We ran GGA-PBEsol on a neutral aluminum-on-nickel antisite (Al_Ni) (next to 8 Al, 5 Ni and 1 Ru) in Ru2CoNi3Al6 in P4mm, no. 99 (48-atom supercell, referenced to the pure elements) and found that its formation energy is 1.60 eV.
When a sheet of CaS2O6 is calculated with HISS, the calculated widest gap near the Fermi level is 8.226 eV and the calculated gap between filled and empty levels is 8.226 eV.
We ran GGA-PBEsol on Sn6Se5 in C2/m, no. 12 and found that its volume is 26.1 Å³/atom.
We ran GGA-PBEsol on substitutional iridium on the rhodium site (Ir_Rh) in RhTaO4 in P2/c, no. 13 (1/4 substitution) and found that its substitution energy is 0.67 eV.
We ran HSE on Ag3Zn3Ga2 in C2/m, no. 12 and found that its density of states within about 0.2 eV of the Fermi level is 0.233 states/eV per atom.
When a (10-10)-oriented surface of SrMgGa4 in P6/mmm, no. 191 (slab thickness = 11.8 Å) is calculated with mBEEF, the work function is 4.25 eV.
In experiments on LiNbO3 (R3c), the optical gap is 3.95 eV (taking the gap as indirect, at an unstated temperature, by optical absorption, on a near-stoichiometric single crystal). When ilmenite-type lithium metaniobate is calculated with sX-LDA, the calculated widest gap near the Fermi level is 5.434 eV and the calculated gap between filled and empty levels is 5.434 eV.
When HfV3O8 in Pmmm, no. 47 is calculated with r²SCAN, the lattice constant a is 3.051 Å, the lattice constant b is 6.409 Å and the lattice constant c is 6.455 Å.
We ran MACE-MPA-0 (machine-learned potential) on W5Mo7 in C2/m and found that its bulk modulus is 334 GPa.
When a (11-20)-oriented surface of CaScPt2Ga2 in P-3m1, no. 164 (slab thickness = 8.7 Å) is calculated with HSE (remark: doubtful: it includes the strain energy of another functional's geometry), the surface energy is 1.37 J/m2.
When ScZr9In2 in P4/mmm, no. 123 is calculated with r²SCAN+SOC, the density of states within about 0.4 eV of the Fermi level is 1.043 states/eV per atom.
When a (10-10)-oriented surface of WCoGe in P-62m, no. 189 (slab thickness = 20.7 Å) is calculated with DFT-LDA, the work function is 4.45 eV.
We ran MACE-MPA-0 (machine-learned potential) on neutral interstitial oxygen (O_i) in LaTaN2O in Pmc21, no. 26 (40-atom supercell, referenced to the pure elements) and found that its formation energy is -0.03 eV.
When a (100) film of InBiS2 (~12 Å thick, indexed on the ordered crystal's axes, outermost S replaced by Te) is calculated with HSE, the density of states within about 0.2 eV of the Fermi level is 0.091 states/eV per atom.
When a neutral missing oxygen atom (v_O) (site 3 of 4) in HFeO2 in P1, no. 1 (calculated in a cell of 32 atoms) is calculated with r²SCAN+rVV10, the mean outward shift of the defect site's first shell of neighbours is -1.146 Å and the largest shift of a host atom is 1.165 Å.
We ran optB86b-vdW+U on a neutral O vacancy (6-fold site) in Mg6NiO8 in Fm-3m (60-atom cell) and found that its net spin moment of the cell is 1.999 μB and its largest spin moment on one atom is 0.866 μB.
When BaSr3Ni2H8 in Amm2, no. 38 is calculated with vdW-DF3-opt2, the electron effective mass is 0.34 m_e.
We ran r²SCAN on substitutional zirconium on the molybdenum site (Zr_Mo) in TaMoN in P4/nmm, no. 129 (1/8 substitution) and found that its substitution energy is 0.73 eV.
We ran HSE on a (100)-oriented surface of Au2Cu2SnSb in I4mm, no. 107 (slab thickness = 8.3 Å) and found that its work function is 4.47 eV.
In the lab, bulk NbRh (L1_0, P4/mmm) shows a band gap of 0 eV (a metal, no gap). We ran HSE on a (001)-oriented surface of NbRh in Pmma, no. 51 (slab thickness = 9.6 Å) and found that its calculated band gap is 0.00 eV.
When a (100)-oriented surface of LaSc2Rh9 in C2/m, no. 12 (slab thickness = 8.4 Å) is calculated with GGA-PBEsol, the calculated band gap is 0.00 eV.
We ran r²SCAN on LaAu5 in P6/mmm and found that its lattice constant a is 5.559 Å and its lattice constant c is 4.729 Å.
When substitutional tellurium on the selenium site (Te_Se) in AgCu8Se6 in R-3, no. 148 (1/12 substitution) is calculated with MACE-MPA-0 (machine-learned potential) (remark: doubtful: the cells may differ in a second way, such as a distortion that only some of them made, so their differences needn't come from the stated change), the substitution energy is 0.04 eV.
When a sheet of ordered ZrSe0.5Te1.5 in P-3m1, no. 164 (1 layer thick) is calculated with r²SCAN+D3(BJ), the cleavage energy is 0.36 J/m2.
We ran SCAN on the (10-10) surface of NaIrS2 in P-3m1 (6.3 Å film) and found that its electron affinity is 4.63 eV.
When neutral interstitial hydrogen (H_i) in SrPdF6 in R-3, no. 148 (32-atom supercell, referenced to the pure elements) is calculated with r²SCAN+D3(BJ)-ATM (remark: doubtful: it includes the strain energy of another functional's geometry), the formation energy is -1.05 eV.
When Ga2SiGeO6 in P31m is calculated with HSE, the density is 4.645 g/cm³, the mean distance to the nearest neighbour is 1.766 Å, the lattice constant a is 4.908 Å, the lattice constant c is 5.759 Å, the mean distance from Ge to its 3 nearest neighbours is 1.800 Å and the mean distance from Si to its 3 nearest neighbours is 1.643 Å.
When MgIrAgIn in F-43m is calculated with OFR2 (remark: doubtful: it includes the strain energy of another functional's geometry), the formation energy is -0.22 eV/atom.
When the (10-10) surface of Au5Cu in P-62m (17.0 Å film) is calculated with GGA-PBEsol, the surface energy is 1.25 J/m2.
We ran GGA-PBEsol on substitutional germanium on the silicon site (Ge_Si) in TiIrCoSi in F-43m, no. 216 (1/8 substitution) (remark: not the ground state; doubtful: the moment doesn't fit the electron count, so bands are partly filled on this k-mesh) and found that its density of states within about 0.4 eV of the Fermi level is 0.499 states/eV per atom, its spin polarisation near the Fermi level is -15.47 %, its net spin moment of the cell is 15.89 μB and its largest spin moment on one atom is 1.463 μB.
We ran MACE-MPA-0+D3(BJ) (machine-learned potential) on SiBiTe3 in P-31m and found that its formation energy is -0.18 eV/atom.
When Os2O2BrCl3 in C2, no. 5 is calculated with rev-vdW-DF2, the volume is 19.1 Å³/atom.